Calculated properties

1. Sn4Pb [P-3m1], on the lattice of In4Pb: MACE-MPA-0 (machine-learned potential) compression modulus 43 GPa
2. cubic K2NaNF6 [Fm-3m]: PBEsol average electron effective mass 1.40 m₀
3. tetragonal Tl2NiSnTe4 [I-42m]: HSE06 magnetic moment per atom 0.00 μB/atom
4. orthorhombic ordered K2LiAl0.5Ga0.5P2 [I222], +1.5% (001) biaxial strain: HSE06 mean atomic volume 23.5 Å3/atom
5. Cu2TiN2 [P-3m1]: SevenNet-0 (machine-learned potential) C44 44.58 GPa, Poisson's ratio (Voigt–Reuss–Hill average) 0.352, longitudinal sound speed in the polycrystalline material 5.862 km s⁻¹, speed of sound (shear waves, polycrystal) 2.800 km s⁻¹, Θ_D (elastic) 429.4 K
6. rhombohedral Fe2AsI [R3m], pressurized to 3 GPa: LDA magnetic moment per atom 0.47 μB/atom
7. monoclinic Cu2ZrTe3 [P21/m]: r²SCAN+D3(BJ) average distance from the Te site to its first coordination shell 2.690 Å
8. NbSnSe4, sheet, +1% biaxial strain in its plane: r²SCAN+SOC average DOS within approximately ±0.2 eV of the Fermi level 0.466 states/eV per atom
9. monoclinic HfSn3O8 [C2/m]: r2SCAN average electron effective mass 0.30 m₀
10. hexagonal Hf7P3 [P63mc]: MS-PBEl (remark: doubtful: it includes the strain energy of another functional's geometry) formation enthalpy -0.84 eV per atom
11. cubic CoPTe [P213]: r2SCAN formation enthalpy -0.25 eV per atom
12. orthorhombic AgCuS [Cmcm]: r2SCAN average electron effective mass 0.43 m₀
13. triclinic TeSe3O [P1], +3% (001) biaxial strain: PBEsol d_max from Se to its first coordination shell 2.826 Å, lattice strain perpendicular to the (001) planes -1.252 %
14. cubic Kr [Fm-3m], pressurized to 4 GPa: r²SCAN+D3(BJ) mean atomic volume 32.3 Å3/atom
15. tetragonal Mn3FeAl4 [P4/mmm]: PBEsol+DMFT largest lasting magnetic moment of any d shell in the paramagnetic regime 2.109 μB, largest instantaneous d-shell moment m_inst 2.656 μB
16. hexagonal WSe2 [P-6m2], +3% (0001) biaxial strain: r²SCAN+D3(BJ) hole effective mass (harmonic mean over directions) 0.754 m₀, strain energy per atom 26.03 meV atom⁻¹, ⟨σ_∥⟩ (tension positive) 6.335 GPa [expt.: WSe2 (1H monolayer, P63/mmc): hole mass 0.42 m_e (monolayer, doped, scanning SET compressibility)]
17. orthorhombic ordered In0.2Ga0.8P0.4As0.6 [Imm2], uniaxial strain ∥ [010]: -3%: SG4 calculated minimum vertical band gap 0.611 eV
18. orthorhombic SrZn2O3 [Immm]: r2SCAN hole effective mass (harmonic mean over directions) 1.039 m₀, G_Hill 60.61 GPa, aggregate Young's modulus Y (VRH) 158.0 GPa, Poisson's ratio (Voigt–Reuss–Hill average) 0.303, longitudinal sound speed in the polycrystalline material 5.986 km s⁻¹
19. PtV2SnS8 [P2/m]: PET-OMat-S (machine-learned potential) (remark: doubtful: it includes the strain energy of another functional's geometry) formation enthalpy -0.50 eV per atom
20. rhombohedral RbSmO2 [R-3m]: HSE06 maximum local spin moment 5.003 μB
21. orthorhombic CoCu4Al7 [Cmm2]: EAM (force field) (remark: without LO-TO splitting) maximum zone-center phonon frequency (no LO-TO splitting) 317 cm^-1
22. tetragonal CrCo8 [I4/mmm]: MEAM (force field) compression modulus 195 GPa
23. Cd3Zn2STe4 [Cm], at 3 GPa: PBEsol average electron effective mass 0.08 m₀
24. LaCuSe2 [P63/mmc]: PBEsol median photon energy of the optical transitions 4.810 eV
25. trigonal Au3Ag6Sn2Bi [P3m1]: SG4 average DOS within approximately ±0.4 eV of the Fermi level 0.312 states/eV per atom
26. Hf3NbRu3Co [Amm2]: MACE-MPA-0 (machine-learned potential) G_Hill 60.62 GPa, aggregate Young's modulus Y (VRH) 163.6 GPa, Poisson's ratio (Voigt–Reuss–Hill average) 0.349, longitudinal sound speed in the polycrystalline material 4.571 km s⁻¹, speed of sound (shear waves, polycrystal) 2.201 km s⁻¹, Θ_D (elastic) 289.8 K
27. trigonal GaAs5Se6Te3 [P3m1], +1.5% (0001) biaxial strain: rev-vdW-DF2 strain energy per atom 3.009 meV atom⁻¹, ⟨σ_∥⟩ (tension positive) 1.322 GPa
28. rhombohedral Lu6TeO12 [R-3], at the lattice parameters of Bi6TeO12: SevenNet-l3i5 (machine-learned potential) G_Hill 25.35 GPa, aggregate Young's modulus Y (VRH) 62.44 GPa, C11 61.14 GPa, C12 8.02 GPa, C13 61.25 GPa, C33 136.1 GPa
29. PdNi5Te6Se2 [R3m], at 1.5 GPa: PBEsol average DOS within approximately ±0.4 eV of the Fermi level 0.589 states/eV per atom
30. PbReF6 [R-3m]: TM average electron effective mass 2.04 m₀
31. calcite-type InBO3, uniaxial [1-100] strain of +2%, laterally clamped: GLLB-SC calculated minimum vertical band gap 5.419 eV
32. Lu3O [P63/mcm], -1.6% biaxial strain in the (10-10) plane: r2SCAN average DOS within approximately ±0.2 eV of the Fermi level 0.858 states/eV per atom, ⟨σ_∥⟩ (tension positive) -2.470 GPa